* Nb4Mn in I4/m: r2SCAN meta-GGA unit-cell edge length a 7.216 Å, c-axis lattice parameter 3.176 Å, volumetric mass density 8.565 g cm⁻³, nearest-neighbor distance averaged over all atoms 2.706 Å, shortest Nb nearest-neighbour distance 2.706 Å, first-shell Nb bond distance (max.) 3.341 Å
* RbHSe in P-1: GGA-PBEsol (remark: doubtful) unit-cell edge length a 4.626 Å, lattice constant b 5.306 Å
* Sn2TeS6 in P-31m: r²SCAN+D3(BJ) unit-cell edge length a 6.424 Å, c-axis lattice parameter 5.974 Å, volumetric mass density 4.335 g cm⁻³, nearest-neighbor distance averaged over all atoms 2.585 Å, mean S–neighbor distance (3 nearest neighbors) 2.606 Å
* Al2InGa2As5 in Cm, -1.2% biaxial strain in the (010) plane: HSE06 hybrid DFT unit-cell edge length a 20.94 Å, lattice constant b 4.103 Å, c-axis lattice parameter 5.696 Å, volumetric mass density 4.815 g cm⁻³, nearest-neighbor distance averaged over all atoms 2.455 Å, shortest In nearest-neighbour distance 2.591 Å
* Mg3Y3CuSi2 in P-62m: r2SCAN meta-GGA unit-cell edge length a 7.190 Å, c-axis lattice parameter 4.266 Å, volumetric mass density 3.994 g cm⁻³, nearest-neighbor distance averaged over all atoms 2.837 Å
* La2NBi in P4/nmm: GGA-PBEsol unit-cell edge length a 4.771 Å, c-axis lattice parameter 9.416 Å, volumetric mass density 7.761 g cm⁻³, nearest-neighbor distance averaged over all atoms 2.601 Å; vs lab value: a = 4.806, c = 9.483 Å
* Ag2In in R3m: r2SCAN meta-GGA unit-cell edge length a 3.107 Å, c-axis lattice parameter 20.87 Å, volumetric mass density 9.441 g cm⁻³, nearest-neighbor distance averaged over all atoms 2.898 Å
* Mg3Zn3S2Te3Se in Cm, -2% uniaxial strain along [010]: r2SCAN meta-GGA unit-cell edge length a 18.46 Å, lattice constant b 4.123 Å, c-axis lattice parameter 8.479 Å, volumetric mass density 4.203 g cm⁻³, nearest-neighbor distance averaged over all atoms 2.497 Å, shortest Mg nearest-neighbour distance 2.481 Å
* Lu2PbCl2 in R-3m: r²SCAN+D3(BJ) unit-cell edge length a 4.134 Å, c-axis lattice parameter 27.60 Å, volumetric mass density 7.658 g cm⁻³, nearest-neighbor distance averaged over all atoms 2.827 Å
* In2SbGaAlAs5 in Cm, +3% uniaxial strain along [001]: r2SCAN meta-GGA unit-cell edge length a 20.94 Å, lattice constant b 4.131 Å, c-axis lattice parameter 6.358 Å, volumetric mass density 5.061 g cm⁻³, nearest-neighbor distance averaged over all atoms 2.524 Å, shortest Al nearest-neighbour distance 2.442 Å
* Ti3Ru in Cmcm: r2SCAN meta-GGA unit-cell edge length a 6.453 Å, lattice constant b 8.957 Å, c-axis lattice parameter 4.315 Å, volumetric mass density 6.517 g cm⁻³, nearest-neighbor distance averaged over all atoms 2.642 Å
* ScAgGa in P-6m2: r2SCAN meta-GGA unit-cell edge length a 4.480 Å, c-axis lattice parameter 3.170 Å, volumetric mass density 6.707 g cm⁻³, nearest-neighbor distance averaged over all atoms 2.735 Å
* BaSrW2O8 in I-4m2: HSE06 hybrid DFT unit-cell edge length a 7.888 Å, c-axis lattice parameter 7.041 Å, volumetric mass density 5.463 g cm⁻³, nearest-neighbor distance averaged over all atoms 1.916 Å
* AgSn2 in Fm-3m, +0.8% biaxial strain in the (111) plane: r2SCAN meta-GGA unit-cell edge length a 6.734 Å, volumetric mass density 7.513 g cm⁻³, nearest-neighbor distance averaged over all atoms 2.903 Å, shortest Sn nearest-neighbour distance 2.903 Å, first-shell Sn bond distance (max.) 2.921 Å, strain along the (111) plane normal -1.696 %
* rock-salt scandium phosphide: r2SCAN meta-GGA unit-cell edge length a 5.324 Å, volumetric mass density 3.341 g cm⁻³, nearest-neighbor distance averaged over all atoms 2.662 Å, mean P–neighbor distance (6 nearest neighbors) 2.662 Å; vs lab value: a = 5.312 Å (X-ray diffraction), density = 3.28 g/cm³ (X-ray)
* silver aluminate in Pna21: r2SCAN meta-GGA unit-cell edge length a 5.393 Å, lattice constant b 6.970 Å, c-axis lattice parameter 5.419 Å, volumetric mass density 5.441 g cm⁻³, nearest-neighbor distance averaged over all atoms 1.904 Å, shortest O nearest-neighbour distance 1.755 Å; vs lab value: a = 5.431, b = 6.98, c = 5.375 Å (diffraction, on the paper's own axes)
* CaHfO3 in Imma: HSE06 hybrid DFT unit-cell edge length a 5.705 Å, lattice constant b 7.954 Å, c-axis lattice parameter 5.630 Å, volumetric mass density 6.930 g cm⁻³, nearest-neighbor distance averaged over all atoms 2.118 Å, minimum distance from Hf to any other atom 2.061 Å
* NiAs-type aluminum phosphide, at 8 GPa: r2SCAN meta-GGA unit-cell edge length a 3.521 Å, c-axis lattice parameter 5.599 Å, volumetric mass density 3.201 g cm⁻³, nearest-neighbor distance averaged over all atoms 2.468 Å, shortest Al nearest-neighbour distance 2.468 Å, first-shell Al bond distance (max.) 2.468 Å; vs lab value: AlP (cubic, F-43m) at ambient pressure: density = 2.4 g/cm³ (300 K)
* RuPdP in F-43m: r2SCAN meta-GGA unit-cell edge length a 5.558 Å, volumetric mass density 9.225 g cm⁻³, nearest-neighbor distance averaged over all atoms 2.407 Å
* YTlS2 in C2/m: GGA-PBEsol unit-cell edge length a 6.860 Å, lattice constant b 3.962 Å, c-axis lattice parameter 7.717 Å, volumetric mass density 5.925 g cm⁻³, nearest-neighbor distance averaged over all atoms 2.839 Å, mean S–neighbor distance (6 nearest neighbors) 2.950 Å
* aluminum arsenate in Cmcm: HSE06 hybrid DFT unit-cell edge length a 5.304 Å, lattice constant b 7.910 Å, c-axis lattice parameter 6.037 Å, volumetric mass density 4.351 g cm⁻³, nearest-neighbor distance averaged over all atoms 1.706 Å; vs lab value: AlAsO4 (trigonal, P3121): density = 3.36 g/cm³ (293 K, X-ray density)
* TaNbAsP in Pmm2, -2% biaxial strain in the (001) plane: r2SCAN meta-GGA unit-cell edge length a 3.317 Å, lattice constant b 3.326 Å, c-axis lattice parameter 11.83 Å, volumetric mass density 9.666 g cm⁻³, nearest-neighbor distance averaged over all atoms 2.544 Å, shortest Ta nearest-neighbour distance 2.515 Å
* Hf3ZrSe8 in P-3m1, at 1 GPa: r²SCAN+rVV10 unit-cell edge length a 3.743 Å, c-axis lattice parameter 24.31 Å, volumetric mass density 7.083 g cm⁻³, nearest-neighbor distance averaged over all atoms 2.667 Å, shortest Hf nearest-neighbour distance 2.663 Å, first-shell Hf bond distance (max.) 2.664 Å
* BeZnS2 in P3m1, -2% uniaxial strain along [1-100]: r2SCAN meta-GGA unit-cell edge length a 3.572 Å, c-axis lattice parameter 6.009 Å, volumetric mass density 3.417 g cm⁻³, nearest-neighbor distance averaged over all atoms 2.159 Å, shortest S nearest-neighbour distance 2.099 Å, first-shell S bond distance (max.) 2.312 Å